{"formula": "Al3ScO6", "sg": "R-3", "xc": "r2SCAN", "electron band mass [m_e]": 0.48}
{"formula": "Li3UO4", "sg": "I4/mmm", "case": "+3% strain along the [100] axis, no transverse cell relaxation", "xc": "r2SCAN", "remark": "doubtful; without LO-TO splitting", "maximum zone-center phonon frequency (no LO-TO splitting) [cm-1]": 607}
{"formula": "ordered Ga0.5Sc0.5YN2", "sg": "Cm", "xc": "HSE06", "theoretical direct band gap [eV]": 2.339}
{"formula": "Hf2SbS", "sg": "R3m", "xc": "r2SCAN", "remark": "doubtful", "phonon-limited basal-plane resistivity at room temperature [μΩ-cm]": 62.36, "e-ph resistivity at room temperature (I ∥ c) [μΩ-cm]": 56.87, "electron-phonon coupling constant λ": 1.159, "mean free path le of conduction electrons at room temperature [nm]": 2.218}
{"formula": "ordered Al1.5In0.5SiO5", "sg": "Pnn2", "xc": "HSE06+BSE", "BSE refractive index at 589 nm": 1.733}
{"formula": "Cd2HgZnSe4", "sg": "Amm2", "xc": "PBEsol", "modulus of rigidity (Hill average) [GPa]": 16.96, "polycrystalline Young's modulus (Hill) [GPa]": 46.05, "ν_VRH": 0.358, "longitudinal wave velocity of the polycrystalline aggregate [km/s]": 3.498, "isotropic aggregate VS [km/s]": 1.646, "Debye temperature (elastic) [K]": 184.4}
{"formula": "MoCo3Si4", "sg": "R3", "xc": "LDA", "density of states within about 0.2 eV of the Fermi energy [states/eV per atom]": 0.727}
{"formula": "CaAgP", "sg": "F-43m", "xc": "r2SCAN+D3(BJ)", "V/N [Å^3/atom]": 21.5, "experimental value": "CaAgP (P-62m): volume 19.93 Å³/atom (diffraction)"}
{"formula": "LaScO3", "sg": "P-6m2", "xc": "r2SCAN+D3(BJ)", "remark": "without LO-TO splitting", "maximum zone-center phonon frequency (no LO-TO splitting) [cm-1]": 662}
{"formula": "K4Pb2Bi3Sb", "sg": "Cm", "xc": "PET-MAD-S 1.6 (machine-learned potential)", "modulus of rigidity (Hill average) [GPa]": 5.99, "polycrystalline Young's modulus (Hill) [GPa]": 15.53, "frequency of the highest optical mode at Γ in the computed cell [cm-1]": 137.9, "ΔE_mix vs. Ibam K2PbSb2 and Ibam K2PbBi2 [meV per atom]": 0.383, "ν_VRH": 0.297, "longitudinal wave velocity of the polycrystalline aggregate [km/s]": 2.048}
{"formula": "Cd4HgTe5", "sg": "R3m", "case": "+1.5% shear strain between [11-20] and [0001]", "xc": "r2SCAN", "remark": "without LO-TO splitting", "maximum zone-center phonon frequency (no LO-TO splitting) [cm-1]": 157}
{"formula": "KNaPbHgCl6", "sg": "R3", "xc": "PBEsol", "electron band mass [m_e]": 0.64}